First-principles data

Compound; Space group; Case; Functional; Remark; Calculated band gap [eV]; lab value
ZrHf2Mo; P4/mmm, tetragonal; at the lattice parameters of ZrTi2Mo; LDA; -; 0.0; -
Ga2BP3; Cmc2_1, orthorhombic; uniaxial strain ∥ [010]: -1.5%; LC-ωPBE; -; 6.1; -
Sn3Ge2Si3; P3m1, trigonal; pressurized to 2 GPa; r2SCAN; -; 0.0; -
RbNaMg2P2; P4mm, tetragonal; -; CAM-B3LYP; -; 4.7; -
InAgSe2; P2/m, monoclinic; -; HSE06; -; 0.6; InAgSe2 (chalcopyrite, I-42d): band gap 1.2 eV (direct)
TaVWRu; P4mm, tetragonal; uniaxial strain ∥ [110]: -1.5%; r²SCAN+D3(BJ); -; 0.0; -
Rb4I3BrF4; Amm2, orthorhombic; uniaxial ε_[001] = +1.5%, ε_⊥ = 0; CAM-B3LYP; -; 5.5; -
AuMg2GaO4; I-42m; on the lattice of AgMg2GaO4; LDA; -; 0.0; -
Ba2Bi2O2S3; C2/m; -2.25% biaxial strain in the (100) plane; PBEsol; -; 1.6; -
WRu2Zn; Fm-3m, cubic; pressurized to 10 GPa; HSE06; -; 0.0; -
TiTaInC; P-6m2, hexagonal; at the lattice parameters of TiVInC; r²SCAN+SOC; -; 0.0; -
Cs2KInI4; P2/m; -; CAM-B3LYP; -; 6.2; -
In2BP3; I-4m2, tetragonal; -3.6% (001) biaxial strain; rev-vdW-DF2; -; 0.2; -
ScZrN; P3m1, trigonal; -; HSE06; -; 0.0; -
ZnGa2SiP4; I-42m; -; B3LYP+SOC; -; 2.8; -
Ga4InAl2N7; R3m, rhombohedral; -; LDA; -; 1.1; -
Ti4V2CN; P-3m1; -; AM05; -; 0.0; -
NbW2C; Cmcm, orthorhombic; -; HSE06; -; 0.0; -
Bi2Se3; R-3c; -; LC-ωPBE; -; 5.0; Bi2Se3 (R-3m): optical gap 0.29 eV (295 K, onset of interband absorption in infrared transmittance)
Ba2CdSbO6; Fm-3m; -; PBEsol; -; 0.0; -
TaPd; P4/mmm; -; LDA; -; 0.0; -
Ba2NBr; R-3m, rhombohedral; -; TASK; -; 2.1; -
RbScO2; P63/mmc; +1% uniaxial strain along [1-100]; WC; -; 3.4; -
HfTi5C6; P-3m1; -; HSE06; -; 0.0; -
Na2Tl3Br5; C2/m, monoclinic; -; WC; -; 2.4; -
Ba2LaRuO6; P-1; -; HSE06; not the ground state; 2.2; -
GdSnO; P4/nmm; -; MS-PBEl; -; 0.0; -
Hg2Mg2Se3Te; P-4m2, tetragonal; +1.6% (100) biaxial strain; r²SCANh; -; 0.9; -
Sc2ZnAl3; Pmm2, orthorhombic; -; HSE12s; -; 0.0; -
Ba2AgCuTe2F2; P-4m2, tetragonal; pressurized to 2 GPa; HSE06; -; 2.3; -
cubic barium plumbate; -; -; HSE06; -; 0.0; -
Hf3TaN4; P4/mmm; on the lattice of Hf3ZrN4; r2SCAN; -; 0.0; -